According to HSE, Sr4SeS3 (Pm-3m) has a calculated band gap of 3.29 eV.
At the HSE level, yttrium aluminum nitride (Y7AlN8) (Cm) shows a calculated band gap of 2.15 eV.
According to HSE06@PBE, SnGe3TeSe3 (Pm) (+1.6% (001) biaxial strain) has a calculated band gap of 1.17 eV.
At the SCAN level, InAlAsBi (R3m) shows a calculated band gap of 0.00 eV.
According to TPSS, tetragonal perovskite BaTiO3 (-2% axial strain in the [001] direction) has a calculated band gap of 2.00 eV. Experimentally, unstrained BaTiO3 (tetragonal, P4mm) has a band gap of 3.3 eV.
According to r²SCAN, zinc carbide (Zn2C) (Fm-3m) (remark: doubtful: the gap is so narrow that the bands may be crossed or inverted) has a calculated band gap of 0.10 eV.
According to B3LYP, TiO2 (Fd-3m) has a calculated band gap of 5.23 eV. In experiments on TiO2 (phase not stated), the band gap is 3.03 eV (300 K).
According to HSE06@PBE, antifluorite Na2S (Fm-3m) (-0.8% (001) biaxial strain) has a calculated band gap of 3.42 eV.
At the GGA-PBE level, LiNbO3 (R-3) (on the lattice of LiAsO3) shows a calculated band gap of 3.72 eV. In experiments on unstrained LiNbO3 (phase not stated), the band gap is 4.19 eV (6 K, indirect, optical absorption).
According to r²SCAN, WMoS2Se2 (Pm) has a calculated band gap of 0.84 eV. In the lab, WMoS2Se2 (alloy, P63/mmc) shows an optical gap of 1.74 eV (nanostructure, UV-Vis absorbance).
At the HSEsol level, calcium strontium tin selenide (CaSrSn2Se6) (Imm2) shows a calculated band gap of 0.30 eV.
According to GGA-PBE, VW2NbS8 (P3m1) (+2.25% biaxial strain in the (0001) plane) has a calculated band gap of 0.00 eV.
At the GGA-PBEsol level, Sn2SiGeS4Se4 (C2) shows a calculated band gap of 1.55 eV.
At the GW (G0W0@LDA) level, copper oxide (Cu2O) (Pn-3m) shows a calculated band gap of 1.40 eV. In experiments on it, the band gap is 2.0 eV (bulk).
According to RPBE, Ge2SiC (P3m1) (+1.5% (0001) biaxial strain) has a calculated band gap of 0.00 eV.
At the HSEsol level, scandium aluminum nitride (ScAlN2) (P3m1) (-3.6% axial strain in the [11-20] direction) shows a calculated band gap of 4.36 eV.